DFT results

GeSSe, atomically thin sheet, biaxially strained in plane by +2% / PW91 / lowest ω_opt(Γ) (< 0 if imaginary) 124.7 cm-1
Al5As5B2P2 (space group #160) / GGA-PBEsol (remark: doubtful: it includes the strain energy of another functional's geometry) / formation energy -0.19 eV/atom
Cu5Mg3O8 (space group #6) / SevenNet-0 (machine-learned potential) / lowest ω_opt(Γ) (< 0 if imaginary) 51.09 cm-1
LiC (space group Immm), +2% biaxial strain in the (010) plane / GW (G0W0 from PBE) / theoretical energy gap 5.42 eV
ordered Cd0.5Hg0.5Se0.5Te0.5 (space group #156) / Stillinger-Weber (force field) / V/N 30.9 Å³/atom
GeO4Zr (space group #65) / PBE+U (remark: without LO-TO splitting) / highest-frequency Γ mode without LO–TO splitting 752 cm-1 [lab value: GeO4Zr (I41/a): highest zone-centre phonon 802 cm⁻¹ (powder, Raman spectroscopy)]
Al2As2Fe2O9 (space group #55) / PBE+U / V/N 12.8 Å³/atom
body-centered cubic V / GGA-PBE / density of states within about 0.2 eV of the Fermi energy 1.705 states/eV per atom / mean magnitude of the group velocity on the Fermi surface 4.089 10⁵ m/s